crystal	space group	system	functional	remark	result	measured
ordered HfSTe₀.₇₅Se₀.₂₅	Cm, No. 8	-	MACE-MPA-0 (machine-learned potential)	doubtful: it includes the strain energy of another functional's geometry	ΔE_f -1.27 eV atom⁻¹	-
VSn₄S₁₀	C2/m, No. 12	ultrathin sheet, 1 layer	LDA	-	largest single-site spin moment (m_max) 0.938 Bohr magnetons	-
GdYGe2	Amm2	(010) surface, 4.3 Å film	PBEsol+U	-	WF 3.73 eV	-
CoAl₄	R3̄m, No. 166	-	MEAM (force field)	-	bulk elastic modulus 105 GPa	-
zinc-blende CdTe	F-43m	neutral Te vacancy, 32-atom cell	PBE0@PBE	-	computed largest energy gap near the Fermi level 2.426 eV; computed HOMO-LUMO energy gap ΔE_HL 2.426 eV	undoped CdTe (zinc blende, F-43m): band gap = 1.5 eV
cubic gallium monoarsenide	-	(110) facet, 8.1 Å film	WC+SOC	-	conduction band minimum below the vacuum level 3.97 eV	electron affinity = 4.07 eV (single crystal, (110) face, photoelectric threshold minus gap)
2H-tungsten(IV) sulfide	P6₃/mmc, No. 194	ultrathin sheet, 3 layers	HSE06@PBE	-	computed band-gap energy 1.74 eV	WS2 (P63/mmc): band gap = 1.82 eV (film, 2 layers)
W₂MoN₃	P3m1, No. 156	neutral nitrogen vacancy (site 5 of 6), 48-atom cell	PBE	-	density of states within about 0.4 eV of the Fermi energy 0.689 states/eV per atom	-
In₄N₃As	Cm, No. 8	-	PBEsol	-	mean atomic volume 18.2 Å^3/atom	-
Ti3Se2Te4	P3m1	S substituting for Se (site 1 of 2), 1 in 8	SevenNet-l3i5 (machine-learned potential)	doubtful: it includes the strain energy of another functional's geometry	substitutional energy -0.27 eV	-
MoPt₂	Immm, No. 71	(001) facet, 12.4 Å film	r2SCAN+rVV10	-	density of states within about 0.2 eV of the Fermi energy 0.791 states/eV per atom	-
B20 cobalt monogermanide	P2₁3, No. 198	(001) facet, 7.0 Å film	PBE	-	surface energy γ 1.28 J/m2	-